{"compound": "VSnPtS6", "space_group": "P3m1", "method": "r2SCAN+rVV10", "volume [Å³ per atom]": 20}
{"compound": "Ba2As2O7", "space_group": "C2/m", "method": "PBEsol", "volume [Å³ per atom]": 18}
{"compound": "Au7Co", "space_group": "Fm-3m", "method": "HSE06", "remark": "not the ground state", "volume [Å³ per atom]": 17}
{"compound": "ordered Mo0.5W0.5Co2Ni", "space_group": "Cmmm", "system": "ε_biax = -1.2% in the (010) plane", "method": "PBEsol", "volume [Å³ per atom]": 11}
{"compound": "Zr2Li3Ga", "space_group": "Fmmm", "method": "MACE-MPA-0 (machine-learned potential)", "volume [Å³ per atom]": 18}
{"compound": "Ni5CdP", "space_group": "P4/mmm", "method": "PBEsol", "volume [Å³ per atom]": 12}
{"compound": "In5N2Sb3", "space_group": "Imm2", "system": "at 2 GPa", "method": "r2SCAN", "volume [Å³ per atom]": 23}
{"compound": "Ti3Al", "space_group": "P63/mmc", "system": "+2.4% biaxial strain in the (10-10) plane", "method": "HISS", "volume [Å³ per atom]": 17, "measured": "unstrained Ti3Al (P63/mmc): volume = 16.72 Å³/atom (300 K, diffraction)"}